optB88-vdW run on WSe3 (tungsten triselenide) (P-421m) (remark: doubtful: it includes the strain energy of another functional's geometry) finished: formation enthalpy = 0.24 eV atom⁻¹
r²SCAN run on Ba3SrO4 (Cmmm) finished: formation enthalpy = -2.79 eV atom⁻¹
HSE run on Cd4Mg3S6Se (R3m) finished: formation enthalpy = -1.07 eV atom⁻¹
GGA-PBEsol run on Ga5B2P4Sb3 (R3m) finished: formation enthalpy = -0.08 eV atom⁻¹
GGA-PBEsol run on CsMnFeO6 (P-31m) (remark: not the ground state; doubtful) finished: formation enthalpy = -1.32 eV atom⁻¹
DFT-LDA run on MgCdY6Zn4 (P4/mmm) (remark: doubtful: it includes the strain energy of another functional's geometry) finished: formation enthalpy = -0.34 eV atom⁻¹
optPBE-vdW run on WIrNi2Ge2 (P4mm) (remark: doubtful: it includes the strain energy of another functional's geometry) finished: formation enthalpy = 0.04 eV atom⁻¹
GGA-PBEsol run on RhNiAgIn3 (Amm2) finished: formation enthalpy = -0.16 eV atom⁻¹
r²SCAN run on Sc3AlO6 (R3) finished: formation enthalpy = -3.69 eV atom⁻¹
PET-MAD-S 1.6 (machine-learned potential) run on GaBi4Se7 (P-3m1) (remark: doubtful: it includes the strain energy of another functional's geometry) finished: formation enthalpy = -0.41 eV atom⁻¹
PET-MAD-S 1.6 (machine-learned potential) run on Hf2In2C (R-3m) finished: formation enthalpy = -0.67 eV atom⁻¹
MACE-MPA-0 (machine-learned potential) run on FeCo2Ir2ZnGa2 (Fmm2) finished: formation enthalpy = -0.24 eV atom⁻¹
r²SCAN run on Al7P2As3Bi2 (R3m) finished: formation enthalpy = -0.40 eV atom⁻¹
WC run on MgCuGaTe3 (Cm) (remark: doubtful: it includes the strain energy of another functional's geometry) finished: formation enthalpy = -0.35 eV atom⁻¹
DFT-LDA run on Zr5Si4 (R-3m) (remark: doubtful: it includes the strain energy of another functional's geometry) finished: formation enthalpy = -0.63 eV atom⁻¹ [experiment: Zr5Si4 (P41212): formation enthalpy -195.3 kcal/mol, or -0.941 eV/atom (298 K)]
WC run on LiFeO2 (lithium iron(III) oxide) (I41/amd) (remark: doubtful: it includes the strain energy of another functional's geometry) finished: formation enthalpy = -1.55 eV atom⁻¹ [experiment: LiFeO2 (cubic, Fm-3m): formation enthalpy -769 kJ/mol (298 K)]
PBEsol+D3 run on CP2OSe2 (P212121) (remark: doubtful: it includes the strain energy of another functional's geometry) finished: formation enthalpy = 0.66 eV atom⁻¹
HSE run on LaPd4Al3 (C2/m) (remark: doubtful: it includes the strain energy of another functional's geometry) finished: formation enthalpy = -1.04 eV atom⁻¹
rMS-RPBEl run on V5Si (Cmmm) (remark: doubtful: it includes the strain energy of another functional's geometry) finished: formation enthalpy = -0.27 eV atom⁻¹
RPA@PBEsol run on V3CrAl2C2 (P3m1) (remark: doubtful: it includes the strain energy of another functional's geometry) finished: formation enthalpy = -0.45 eV atom⁻¹
SevenNet-0 (machine-learned potential) run on Ti3Pt12Cu (P4/mmm) finished: formation enthalpy = -0.70 eV atom⁻¹
HSE run on Li3MgW2Pd18 (I4mm) (remark: doubtful: it includes the strain energy of another functional's geometry) finished: formation enthalpy = -0.31 eV atom⁻¹
HSE06+D3(BJ) run on TiNbZrS3Se3 (R3) (remark: doubtful: it includes the strain energy of another functional's geometry) finished: formation enthalpy = -1.34 eV atom⁻¹
PET-OMat-S (machine-learned potential) run on Sc8SnSi3N2 (Amm2) finished: formation enthalpy = -1.01 eV atom⁻¹
SCAN+rVV10 run on Sc3As2Se (P63/mmc) (remark: doubtful: it includes the strain energy of another functional's geometry) finished: formation enthalpy = -1.69 eV atom⁻¹
GGA-PBEsol run on PdHgIn4 (Imma) finished: formation enthalpy = -0.21 eV atom⁻¹
DFT-LDA run on Ti3Ni (Pm-3n) (remark: doubtful: it includes the strain energy of another functional's geometry) finished: formation enthalpy = -0.23 eV atom⁻¹
MS2 run on Mg2Cu3Ge (P63/mmc) finished: formation enthalpy = -0.23 eV atom⁻¹
HSE run on TiCoNi2Ge2 (P4mm) finished: formation enthalpy = -0.39 eV atom⁻¹
GGA-PBEsol run on Sn2GeSi5 (P1) finished: formation enthalpy = 0.12 eV atom⁻¹
OFR2 run on BiTe (P63/mmc) finished: formation enthalpy = 0.13 eV atom⁻¹ [experiment: BiTe (P-3m1): formation enthalpy -34 kJ/mol (298 K, EMF of concentration cells)]
rev-vdW-DF2 run on HfSn3S7Te (P3m1) finished: formation enthalpy = -0.73 eV atom⁻¹